At the DFT (r2SCAN) level, Co2HfGa (Fm-3m) shows a density of 11.14 g/cm³, an energy above competing phases of -72 meV/atom, a cohesive energy of 5.12 eV/atom and a states at Fermi level of 0.24 per eV per atom.

At the DFT (r2SCAN) level, PaAs$_2$ (P4/nmm, no. 129) shows a product of λ and the phonons' mean square energy in r2SCAN of 64 meV² and a logarithmic mean energy of the phonons that couple of 12.8 meV.

At the DFT (r2SCAN) level, BiGa2S4 (P4/nnc) shows a density of 4.53 g/cm³, an energy above competing phases of -34 meV/atom and a cohesive energy of 3.54 eV/atom.

According to r2SCAN+rVV10, KScP4O12 (C2/c) has a formation energy of -2.63 eV/atom.

According to r2SCANh, Ba4Nb2WO12 (R3m) has a calculated least direct gap of 4.06 eV, a calculated band gap with spin-orbit coupling of 4.01 eV, a density of 6.83 g/cm³ and an energy above competing phases of -1 meV/atom.

According to DFT (r2SCAN), SrNb$_8$O$_{14}$ (Pbam, no. 55) has a formation energy of -2.77 eV/atom.

According to r2SCAN+rVV10, the (010) surface of MgGa$_2$SnN$_4$ (Pmn2$_1$, no. 31) has a surface energy of 1.94 J/m2.

According to DFT (r2SCAN), the (11-1) surface of ordered Hf$_{0.5}$Zr$_{0.5}$O$_2$ (P2$_1$, no. 4) has a surface energy of 1.41 J/m2.

At the AMSET without the carriers' screening of phonons (r2SCAN's bands fitted to HSE06's, with spin-orbit coupling) level, scheelite SrWO4 (I41/a) shows a share of polar phonons in the pure crystal's scattering of electrons at 900 K of 98 %, a ratio of the best axis's peak power factor with electrons at 900 K by AMSET to the worst axis's at that doping of 3.0, a peak power factor with electrons at 900 K by AMSET along the best axis of 1.6 μW/(cm K²), a conductivity with 10¹⁹ electrons per cm³ at 900 K by AMSET of 0.00 S/cm and a mobility with 10¹⁹ electrons per cm³ at 900 K by AMSET of 0.0 cm²/(V s).

According to HSEsol, Cd$_3$BeTe$_4$ (I-42m, no. 121) has a net magnetic moment of 0.00 μB/atom.

According to DFT (r2SCAN), PmS$_2$ (P2$_1$/c, no. 14) has a density of 5.33 g/cm³ and an energy above competing phases of -31 meV/atom.

According to DFT (r2SCAN), L12 YbIn$_3$ has a volume of 24.4 Å³/atom. As measured, it has a volume of 24.60 Å³/atom (diffraction).

At the DFT (r2SCAN) level, ZrGeSi (Cmcm, no. 63) shows a phonon-limited resistivity at 300 K along the best direction in r2SCAN, with any correction for spin-orbit coupling of 14.90 μΩ cm.

At the r2SCAN+rVV10 level, IrGeAs (Pmn2$_1$, no. 31) shows a calculated band gap of 0.00 eV.

According to DFT (r2SCAN), SrCu$_2$GeS$_4$ (P3$_2$21, no. 154) has a bulk modulus of 65 GPa.

At the DFT (r2SCAN) level, LiAlTe2 (I-42d) shows a volume of 30.2 Å³/atom.

According to hybrid DFT (HSE06), GdAuTe$_2$ (P-42$_1$m, no. 113) has a calculated least direct gap of 0.90 eV.

According to DFT (r2SCAN), the (001) surface of K$_2$MnCr$_2$Se$_6$ (C2/m, no. 12) has a surface energy of 0.32 J/m2.

According to ensemble Monte Carlo (on r2SCAN's valleys corrected by HSE06), BaYCuSe$_3$ (Cmcm, no. 63) has a fall of the electrons' velocity between the field of its maximum and twice that field of 29 %, a maximum drift velocity of electrons of 0.93 10⁷ cm/s, a field at which electrons reach 90% of their maximum velocity of 96 kV/cm, an electron mobility along the field by Monte Carlo of 84 cm²/(V s), a field at the electrons' peak velocity of 120 kV/cm and a mean energy of electrons at 100 kV/cm of 0.238 eV.

According to r2SCAN+rVV10, Na$_2$MnSnS$_4$ (C2, no. 5) has a volume of 22.8 Å³/atom.

At the DFT (r2SCAN) level, defect chalcopyrite CdGa$_2$Te$_4$ shows a density of 5.51 g/cm³, an energy above competing phases of -16 meV/atom and a cohesive energy of 2.73 eV/atom. In the lab, it shows a density of 5.77 g/cm³ (defect chalcopyrite).

At the ensemble Monte Carlo (on r2SCAN's valleys corrected by HSE06) level, CuHg2AlS4 (I-4) shows a mean velocity of electrons over their first 50 nm at 100 kV/cm of 2.71 10⁷ cm/s and a drift velocity of electrons at 100 kV/cm of 1.12 10⁷ cm/s.

At the DFT (r2SCAN) level, the (100) surface of Hf5Si4 (P41212) shows a work function of 4.13 eV.

According to DFT (r2SCAN), the (01-15) surface of Ca$_3$MgTe$_4$ (R-3m, no. 166) has a surface energy of 0.41 J/m2.